monoclinic CuMnO2 | r²SCAN+U | largest local moment 3.36 μ_B | saturation magnetization 0.00 T | energetic preference for ferromagnetism over the lowest-lying alternative ordering -31 meV per magnetic atom [observed: ordered moment 3.03 μB (for Mn, 4 K, neutron powder diffraction)]
LuMn2Si2 (space group #139) | DFT-r2SCAN | largest local moment 2.34 μ_B | saturation magnetization 0.00 T | magnitude of the spin polarisation of the Fermi-level density of states 0.00 % | energetic preference for ferromagnetism over the lowest-lying alternative ordering -32 meV per magnetic atom
SnV6O12 (space group #87) | r²SCAN+U (remark: the magnetic order is undecided) | largest local moment 1.35 μ_B | saturation magnetization 0.43 T | energetic preference for ferromagnetism over the lowest-lying alternative ordering 3 meV per magnetic atom
Sr2BiIrO6 (space group #12) | DFT-r2SCAN | largest local moment 0.79 μ_B | saturation magnetization 0.00 T | magnitude of the spin polarisation of the Fermi-level density of states 0.00 % | energetic preference for ferromagnetism over the lowest-lying alternative ordering -37 meV per magnetic atom
Ti3MnB4 (space group #47) | DFT-r2SCAN (remark: the magnetic order is undecided) | largest local moment 0.94 μ_B | saturation magnetization 0.00 T | magnitude of the spin polarisation of the Fermi-level density of states 0.00 % | energetic preference for ferromagnetism over the lowest-lying alternative ordering -4 meV per magnetic atom
DyCr2Si2C (space group P4/mmm) | DFT-r2SCAN (remark: 4f moments left out) | largest local moment 1.35 μ_B | saturation magnetization 0.00 T | magnitude of the spin polarisation of the Fermi-level density of states 0.00 % | energetic preference for ferromagnetism over the lowest-lying alternative ordering -17 meV per magnetic atom
ScMnSi (space group P-62m) | DFT-r2SCAN | largest local moment 3.38 μ_B | saturation magnetization 0.00 T | magnitude of the spin polarisation of the Fermi-level density of states 0.00 % | energetic preference for ferromagnetism over the lowest-lying alternative ordering -71 meV per magnetic atom
Cu2FeO4 (space group Imma) | r²SCAN+U+rVV10 | largest local moment 3.98 μ_B | saturation magnetization 0.00 T | energetic preference for ferromagnetism over the lowest-lying alternative ordering -36 meV per magnetic atom